Computed values

We ran r2SCAN on MgAgSb (space group I-4c2) and found that its d_NN(Ag–Sb) is 2.86 angstrom, its distance between nearest silver atoms is 2.87 angstrom and its d_NN(Mg–Ag) is 2.90 angstrom.

When ferroelectric LiNbO3 (space group R3c) is calculated with r2SCAN + SOC, the r2SCAN gap with SOC is 3.96 eV. As measured, it has an optical gap of 3.81 eV (optical absorption).

We ran r2SCAN+U on CaInCr₂O₈ (space group I4̄m2) and found that its band gap pressure coefficient is -36.4 meV/GPa, its calculated band-gap deformation potential dE_g/d ln V is 3.47 eV, its calculated dE_g^dir/d ln V is 3.25 eV, its volume dependence of the magnetic moment, ∂ln m/∂ln V is 0.27 and its modulus of hydrostatic compression is 95.2 GPa.

We ran r2SCAN on Sc₄GeBiSe₂ (space group P2/m) and found that its ⟨q_Bader⟩(Sc) is 1.60 e, its ⟨q_Bader⟩(Ge) is -1.94 e, its ⟨q_Bader⟩(Bi) is -1.52 e and its ⟨q_Bader⟩(Se) is -1.47 e.

When SrPt₄ZnSb (space group R3̄) is calculated with r2SCAN, the partial DOS of Sr 4d states at E_F per eV and Sr atom is 0.098, the partial DOS of Pt 5d states at E_F per eV and Pt atom is 0.19, the partial DOS of Zn 3d states at E_F per eV and Zn atom is 0.006, the partial DOS of Sb 5s states at E_F per eV and Sb atom is 0.021 and the partial DOS of Sb 5p states at E_F per eV and Sb atom is 0.27.

When V₁₂MoAl₃ (space group Pmmm) is calculated with r2SCAN, the volume is 14 A^3/atom.

When C10H14O (space group Cmc21) is calculated with r2SCAN+rVV10 shifted to the HSE06 gap, the RI at 589 nm (along a) is 1.66, the refractive index n along [010] at λ = 589 nm is 1.67 and the index of refraction along c at a wavelength of 589 nm is 1.69.

When C₁₆H₁₈N₄O₂ (space group P1̄) is calculated with r2SCAN+rVV10, the energy spacing of the two uppermost valence bands is 0.01 eV.

We ran r2SCAN on EuMgCd (space group P-62m) and found that its μ_0M_s is 1.07 T and its spin polarization at the Fermi level is 25 %.

We ran r2SCAN+rVV10 on C2H7NO2S (space group P21/c) and found that its energy above the hull (EAH) is 190 meV per atom, its atomization energy per atom is 3.92 eV per atom and its crystallographic density D_x is 1.56 g/cm3.

When NaAgTiCl₆ (space group P312) is calculated with r2SCAN+rVV10, the effective hole mass parallel to the ab plane is 4.2 m_e and the hole eff. mass (c direction) is 2.7 m_e.

When ScHfFeRu (space group P4mm) is calculated with r2SCAN, the maximum spin moment within an atomic sphere is 2.15 Bohr magnetons.